Simulation summary

crystal & symmetry & theory & calculated band gap [eV] & measured \\
\hline
Ba₃Cr₂O₈ & C2, #5 & r2SCAN+U & 0.55 & - \\
ScMgPdCu & P4/nmm, #129 & r²SCAN & 0.00 & - \\
Sb₃C₁₆F₉ & P3, #143 & r2SCAN+rVV10 & 0.29 & - \\
Cu₂CdO₂ & P4₁2₁2, #92 & HSE06 & 1.42 & - \\
CrVO₄ & I4₁md, #109 & HSE06 & 1.65 & CrVO4 (phase II): band gap 2.6 eV \\
beta-FeP4 & C2/c & r²SCAN & 1.10 & FeP4 (monoclinic, P21/c): band gap 0.32 eV (300 K, thermal gap, twice the resistivity activation energy, resistivity vs temperature) \\
CsNiCrF₆ & Imma, #74 & r²SCAN & 2.66 & - \\
SiClF₃ & R3m, #160 & DD-r2SCANH & 11.85 & - \\
Os2SbAsTe2 & P21 & r²SCAN & 0.78 & - \\
BeAl₂S₄ & I-42m, #121 & HSE06 & 3.97 & - \\
Cu₃AlS₄ & P3m1, #156 & HSE06 & 0.00 & - \\
Tl₂Ag₂SnS₄ & Ibam, #72 & HSE06 & 2.07 & - \\
Rb₃AuO & R-3c, #167 & HSE06 & 1.07 & - \\
Tl₂GeBr₆ & Fm-3m, #225 & HSE06+D3 & 1.57 & - \\
monoclinic SiAs & - & HSE06 & 1.53 & band gap 1.45 eV (powder, diffuse reflectance) \\
SrZn₂P₂ & P-3m1, #164 & DD-RSH-CAM with spin-orbit coupling & 1.52 & band gap 1.7 eV (powder, diffuse reflectance) \\
Cs3Cu2Br5 & P21/m & HSE06 & 3.64 & - \\
LiSrScF₆ & P-31c, #163 & DD-r2SCANH with spin-orbit coupling & 13.35 & - \\
Ag2ZnGeS4 & I-42m & DD-RSH-CAM with spin-orbit coupling & 2.17 & band gap 2.5 eV (tetragonal) \\
Tl₂SnBr₆ & Fm-3m, #225 & HSEsol & 2.14 & - \\
Tl(PF₆)Ar₂ & Fm-3m, #225 & HSE06 & 7.86 & - \\
CsRb2KS4 & Pmm2 & GW (G0W0@HSE06) & 4.20 & - \\
vacancy-ordered double perovskite K₂SnBr₆ & Fm-3m, #225 & HSE06 & 2.01 & - \\
BaY2ThO6 & P-3m1 & HSE06 & 4.70 & - \\
CrBO3 & R-3c & HSE06 & 4.51 & - \\
BaZnF₄ & I4/mcm, #140 & PBE & 4.47 & - \\
Pd₂PbBi & P-6m2, #187 & r²SCAN & 0.00 & - \\
MgPd₂Al₂ & P-3m1, #164 & r²SCAN & 0.00 & - \\
Ba₅Sb₄ & Cmce, #64 & HSE06 & 0.73 & - \\
Li2MnSiO4 & Pc & PBE & 2.44 & - \\
BaSbO₃ & R-3, #148 & HSE06 & 1.55 & BaSbO3 (breathing-distorted cubic perovskite, Fm-3m): smallest direct gap 2.54 eV (powder, 300 K, diffuse reflectance spectroscopy) \\
CsCaCl₃ & Cmcm, #63 & DD-RSH-CAM with spin-orbit coupling & 8.80 & - \\